Crystal, Symmetry, System, Functional, Remark, "Calculated direct gap E_g,dir [eV]", measured
Sb2Se3, Pnma, "sheet, 2 layers", HSE06@PBE, -, 1.348, "bulk Sb2Se3 (orthorhombic, Pnma): smallest direct gap = 1.17 eV (298 K)"
CaAsTe₃, No. 148, "two-dimensional structure, 1 layer", HSE06@PBE, -, 1.410, -
InGa₅Te₆, No. 8, "two-dimensional structure, 1 layer", PBE0@PBE, -, 3.070, -
LaSO, No. 64, -, PBE0@PBE, -, 3.994, -
TiSiO₄, No. 65, "(100) face, 12.5 Å film", LAK, -, 1.804, -
alpha-GeSe, Pnma, -, PBEsol, -, 0.832, "smallest direct gap = 1.15 eV (single crystal, room-temperature absorption)"
zinc-blende GaN, No. 216, "(110) face, 11.3 Å film", PBE0@PBE, -, 3.288, "bulk GaN (zincblende, F-43m): band gap = 3.3 eV (0 K, direct)"
ordered GaSe₀.₅S₀.₅, No. 160, "two-dimensional structure, 1 layer", optB88-vdW, -, 2.222, -
InGaS₂Te, No. 44, "(010) face, 15.0 Å film", PBEsol, -, 1.827, -
KLuF₄, No. 166, "(112̄0) face, 7.7 Å film", PBEsol, doubtful, 5.791, -
SnGeS₂Se₂, No. 8, "two-dimensional structure, 1 layer", HSE06@PBE, -, 1.099, -
layered hexagonal AlN, P63/mmc, -, PW91, -, 3.520, "AlN (F-43m): smallest direct gap = 5.93 eV (film, spectroscopic ellipsometry)"
ordered W₀.₅Mo₀.₅Se₂, No. 12, "two-dimensional structure, 2 layers", HSE06, -, 1.825, "bulk W0.5Mo0.5Se2 (alloy, P63/mmc): smallest direct gap = 1.56 eV (optical absorption at room temperature)"
Li₂AgAlN₂, No. 31, "(100) face, 6.4 Å film", LDA, "doubtful: the cells may differ in a second way, such as a distortion that only some of them made, so their differences needn't come from the stated change", 1.330, -
CuPt-ordered In₀.₅Al₀.₅P, -, "(112̄0) face, 6.0 Å film", PBE+D3(BJ), -, 0.594, "In0.5Al0.5P (alloy, F-43m): smallest direct gap = 2.61 eV (film, 6e+17 carriers per cm³, p-type cladding layer in laser structure, photoreflectance)"
SnO, No. 57, -, rev-vdW-DF2, -, 1.896, SnO (P4/nmm): smallest direct gap = 2.27 eV